Calculated properties

According to r²SCAN+rVV10, In₂BaTe₂S₂ [F222, no. 22] has a heat of formation of -1.07 eV/atom.
According to r²SCAN, Zn₂NiAc [Cmcm, no. 63] has a heat of formation of -0.34 eV/atom.
According to r²SCAN, half-Heusler CdLiSb has a heat of formation of -0.48 eV/atom.
According to r²SCAN, NbUC₂ [R3̄m, no. 166] has a heat of formation of -0.55 eV/atom.
At the r²SCAN level, CaHfN2 [R-3m] shows a heat of formation of -1.84 eV/atom.
At the HSE level, zincblende BP shows a heat of formation of -0.49 eV/atom. As measured, BP (F-43m) has a formation enthalpy of -115.5 kJ/mol (298 K, fluorine combustion calorimetry).
According to r²SCAN+rVV10, GaZn₂Ti₃ [Cmmm, no. 65] has a heat of formation of -0.38 eV/atom.
According to r²SCAN, AlCuNi [Cmcm, no. 63] has a heat of formation of -0.41 eV/atom.
At the r²SCAN level, LiGeBO₄ [I4̄, no. 82] shows a heat of formation of -2.26 eV/atom.
At the r²SCAN level, KSbO3 [R-3] shows a heat of formation of -1.78 eV/atom.
According to r²SCAN+rVV10, Y4MgS7 [Cm] has a heat of formation of -2.29 eV/atom.
At the r²SCAN level, CoCe₃Ge₃ [Imm2, no. 44] shows a heat of formation of -0.70 eV/atom.